[LDA] intermetallic Mg₄Sc₅Ni (space group P4/mmm): bulk modulus = 60 GPa
[CHGNet 0.3.0 (machine-learned potential)] calcium metavanadate (space group P3̄1m): bulk modulus = 79 GPa; vs experiment: CaV2O6 (C2/m): bulk modulus = 49.1 GPa (powder, high-pressure synchrotron X-ray diffraction)
[PET-OMat-S (machine-learned potential)] Ta4Mo (space group I4/m): bulk modulus = 197 GPa
[PET-MAD-S 1.6 (machine-learned potential)] TiSiC₂ (space group Pmc2₁): bulk modulus = 148 GPa
[MACE-MPA-0 (machine-learned potential)] V5CoPb2 (space group P-4m2): bulk modulus = 125 GPa
[r2SCAN] vanadium disilicide (space group I4/mmm): bulk modulus = 186 GPa; vs experiment: VSi2 (P6222): bulk modulus = 167.2 GPa (single crystal, Hill average of measured single-crystal elastic constants)
[HSE06] Nb3Mo5 (space group P4/mmm): bulk modulus = 249 GPa
[SevenNet-0 (machine-learned potential)] barium silver manganese sulfide (BaAg₂MnS₄) (space group I222) (remark: doubtful: it relaxed to a cell whose proportions differ from the given one's by over 8%): bulk modulus = 35 GPa
[PET-OMat-S (machine-learned potential)] NiAgSn6 (space group R-3): bulk modulus = 52 GPa
[PBEsol] nickel trifluoride (space group Pm3̄m): bulk modulus = 115 GPa
[PBEsol] intermetallic Au₃Cu (space group I4/mmm): bulk modulus = 173 GPa
[MACE-MPA-0 (machine-learned potential)] intermetallic VCr₄Mo₂ (space group R3̄m): bulk modulus = 277 GPa
[PET-MAD-S 1.6 (machine-learned potential)] SnAu2SbBi2 (space group Cm) (remark: doubtful: it relaxed to a cell whose proportions differ from the given one's by over 8%): bulk modulus = 52 GPa
[PET-OMat-S (machine-learned potential)] intermetallic MnFePd₂Ni₄ (space group Pmm2): bulk modulus = 130 GPa
[SevenNet-0 (machine-learned potential)] strontium lanthanum vanadium oxide (SrLaVO₄) (space group I4mm): bulk modulus = 134 GPa
[PET-OMat-S (machine-learned potential)] intermetallic V₂Au (space group C2/m): bulk modulus = 155 GPa
[PET-MAD-S 1.6+D3(BJ) (machine-learned potential)] C₂₀H₁₂N₄S₄ (space group C2/c): bulk modulus = 10 GPa
[MACE-MPA-0 (machine-learned potential)] Sr₂AuAsO₆ (space group C2/m): bulk modulus = 95 GPa
[LDA] Ba₂CdSeO₆ (space group Fm3̄m): bulk modulus = 133 GPa
[PBEsol] MgGa6Al (space group P4/mmm): bulk modulus = 59 GPa
[PET-OMat-S (machine-learned potential)] iron indium sulfide (space group I4̄): bulk modulus = 33 GPa
[r2SCAN] Y2NiZn (space group P4/mmm): bulk modulus = 75 GPa
[PBEsol] Ga3PAs2 (space group I-4m2): bulk modulus = 74 GPa
[MACE-MPA-0 (machine-learned potential)] intermetallic Co₂Ag₃Ru₃ (space group Amm2) (remark: doubtful: it relaxed to a cell whose proportions differ from the given one's by over 8%): bulk modulus = 152 GPa
[PBEsol] lithium cadmium germanide (Li₂CdGe) (space group Fm3̄m): bulk modulus = 45 GPa
[LDA] rubidium zinc cobalt hydride (RbZnCoH₆) (space group P312): bulk modulus = 46 GPa
[ADP (force field)] TaCu (space group R-3m) (remark: doubtful: it relaxed to a cell whose proportions differ from the given one's by over 8%): bulk modulus = 197 GPa
[PET-OMat-S+D3(BJ) (machine-learned potential)] indium selenide bromide (space group P2₁/m): bulk modulus = 25 GPa
[PET-OMAD-S (machine-learned potential)] Ga₅PAs₄ (space group R3̄m): bulk modulus = 79 GPa
[MACE-MPA-0 (machine-learned potential)] intermetallic Fe₂Rh₅Pd (space group I4/mmm): bulk modulus = 220 GPa
[MACE-MPA-0 (machine-learned potential)] nickel oxide (Ni₃O₈) (space group R3̄): bulk modulus = 128 GPa
[MEAM (force field)] intermetallic Fe₃Mn₂ (space group I4/mmm): bulk modulus = 156 GPa; vs experiment: Fe3Mn2 (alloy, Fm-3m): bulk modulus = 123 GPa (293 K, ultrasonic pulse-echo overlap)